Calculated properties

Calculations on InScSe4Tl2 in #121 with HSE06 yield a calculated band gap of 1.4 eV. With DD-RSH-CAM, we obtain for HLiO4S in #1 a calculated difference between the lowest direct and fundamental band gaps (E_dir − Eg) in DD-RSH-CAM of 0.14 eV. Calculations on CrCuF7Sr in #15 with r²SCAN yield an E_f of -3.0 eV per atom. With r²SCAN, we obtain for Fe3Ta in #156 a maximum local magnetic moment of 3.15 Bohr magnetons, a saturation magnetic polarisation Js of 1.49 T, an absolute spin polarisation at the Fermi level of 17 % and a min(E_non-FM) − EFM of 7 meV per magnetic atom. With DD-r²SCANH with spin-orbit coupling, we obtain for ZnSc2Se4 in Fd-3m a calculated band gap of 1.0 eV. Experimentally, it has a band gap of 1.33 eV (powder, band-to-band photoluminescence peak). With r²SCAN, we obtain for Ge2Li3N9Si4 in #8 a density ρ of 3.69 g/cc, a signed distance to the hull of all other phases (positive above) of 27 meV per atom and a cohesive energy of 5.13 eV per atom. With r²SCAN, we obtain for Au2In3MgSc3 in #189 (non-spin-polarized) a compression modulus of 84 GPa. Calculations on CsO7P2V in #14 with r²SCAN+U yield an E_f of -2.6 eV per atom.